Calculated properties

formula  symmetry  case  method  result  expt.
rhombohedral Sc2YInO6  R3  +1.5% biaxial strain in (0001), no Poisson relaxation  DFT-LDA  E_strain 7.217 meV per atom; mean in-plane stress (negative in compression) 6.745 GPa  -
MnP-type nickel germanide  -  -  DFT (PBE)  longest Ni–X distance (X = first-shell neighbor) 2.814 Å  -
rock-salt barium selenide  -  -  DFT (PBE)  mean atomic volume 37.1 Å³/atom  volume 35.94 Å³/atom (diffraction)
hexagonal Zr6NiTe2  P-62m  -  RPBE  mean atomic volume 21.8 Å³/atom  -
8H-zinc sulphide  -  (0001)-plane biaxial strain: +1.2%  DFT (PBEsol)  mean atomic volume 19.5 Å³/atom  unstrained ZnS (8-layer polytype, P63mc): volume 19.71 Å³/atom (diffraction)
orthorhombic LiAgS2  Pnnm  -  B3LYP  calculated VBM–CBM gap 1.47 eV  -
orthorhombic SnGe3O8  Pmmm  (001)-plane biaxial strain: +1.5%  PET-MAD-S 1.6 (machine-learned potential)  E_strain 8.905 meV per atom; mean in-plane stress (negative in compression) 9.130 GPa  -
WMoS4  -  sheet, +1.5% uniaxial strain in its plane, at right angles to a shortest lattice vector  HSE06@PBE  ionization energy 6.00 eV  -